According to DFT (r2SCAN), monoclinic SrSnAs2 (space group P21/c, monoclinic) has a formation energy of -0.67 eV per atom.
According to r2SCAN+U, triclinic Al3VO6 (space group P1, triclinic) has a formation energy of -3.15 eV per atom.
According to DFT (r2SCAN), monoclinic Cs2K2Ge2Ta2Si2O15 (space group C2, monoclinic) has a magnetic moment of 0.00 μB per atom.
According to DFT (r2SCAN), orthorhombic CaB5C2N2H3 (space group Cmc21, orthorhombic) has a density of 2.13 g/cm³, an energy above competing phases of 82 meV/atom and a cohesive energy of 5.59 eV/atom.
At the optB88-vdW level, tetragonal SrCaCuO2I2 (space group P4nc, tetragonal) shows a formation energy of -1.91 eV per atom.
According to r2SCAN with spin-orbit coupling, tetragonal Ra3SiO5 (space group I4/mcm, tetragonal) has a spin splitting at the valence edge in r2SCAN of 0.000 meV, a Rashba coefficient of the valence edge in r2SCAN of 0.00 eV Å, a spin splitting at the conduction edge in r2SCAN of 0.000 meV, a Rashba coefficient of the conduction edge in r2SCAN of 0.00 eV Å and a valley splitting of the valence edge in r2SCAN of 0.000 meV.
At the DFT (r2SCAN) level, hexagonal Cu6As (space group P63/m, hexagonal) shows a magnetic moment of 0.00 μB per atom.
At the DFT (r2SCAN) level, a (101) slab of triclinic CuV2O6 (copper metavanadate) (space group P-1, triclinic) shows a surface energy of 0.52 J/m².
According to r2SCAN+rVV10, triclinic Cs6Tl2YTe4F23 (space group P-1, triclinic) has a volume of 22.0 Å³ per atom.
At the DFT (r2SCAN) level, trigonal Li6ThZr2N6 (space group P-31m, trigonal) shows a magnetic moment of 0.00 μB per atom.
At the DFT (r2SCAN) level, a (116) slab of tetragonal Ac2MoO6 (space group I41/acd, tetragonal) shows a surface energy of 0.57 J/m².
According to DFT (r2SCAN), monoclinic Ge3SiO8 (space group C2/m, monoclinic) has a magnetic moment of 0.00 μB per atom.
At the a fit to the RPA's screening (on r2SCAN's bands) level, triclinic (NH4)3CsSn4F12 (space group P1, triclinic) shows an inverse range of the screening of 1.24 Å⁻¹.
According to r2SCAN+rVV10, Heusler Fe2TiSn (space group Fm-3m, cubic) has a density of 8.11 g/cm³, an energy above competing phases of 60 meV/atom, a cohesive energy of 4.70 eV/atom and a states at Fermi level of 0.56 per eV per atom.
At the r2SCAN+U level, double perovskite Sr2MnMoO6 (space group P21/c, monoclinic) shows a volume of 12.8 Å³ per atom. Experiment gives it a volume of 12.81 Å³/atom (diffraction).
At the DFT (r2SCAN) level, a (110) slab of triclinic K2Pb3O4 (space group P1, triclinic) shows a surface energy of 0.38 J/m².